DFT results

Measurements on SrC2 (I4/mmm) find a volume of 19.09 Å³/atom (diffraction). We ran PET-OMat-S+D3(BJ) (machine-learned potential) on strontium acetylide [C2/m] and found that its V/N is 19 Å^3/atom.
We ran SevenNet-l3i5 (machine-learned potential) on Fe2Co2Ni3Pd3 [Pc] (m/n superlattice, m = 2, n = 2) and found that its V/N is 13 Å^3/atom.
We ran PET-OMAD-S (machine-learned potential) on ordered ScHf0.5Zr0.5N2 [P4/mmm] (m/n superlattice, m = 1, n = 1) and found that its V/N is 11 Å^3/atom.
Experimentally, NbRu2Al (Fm-3m) has a volume of 14.43 Å³/atom (diffraction). We ran r2SCAN on NbRu2Al [P4/mmm] and found that its V/N is 15 Å^3/atom.
We ran MACE-MPA-0 (machine-learned potential) on TlRbLi2Te2 [P4mm] and found that its V/N is 32 Å^3/atom.
When calcium dioxide [I4/mmm] is calculated with MACE-MPA-0 (machine-learned potential), the V/N is 13 Å^3/atom.
When NbRuIrCu [Pmmm] is calculated with PBEsol, the V/N is 14 Å^3/atom.
We ran r2SCAN on RbCsKCu3P2 [R-3m] (2 + 2 superlattice) and found that its V/N is 26 Å^3/atom.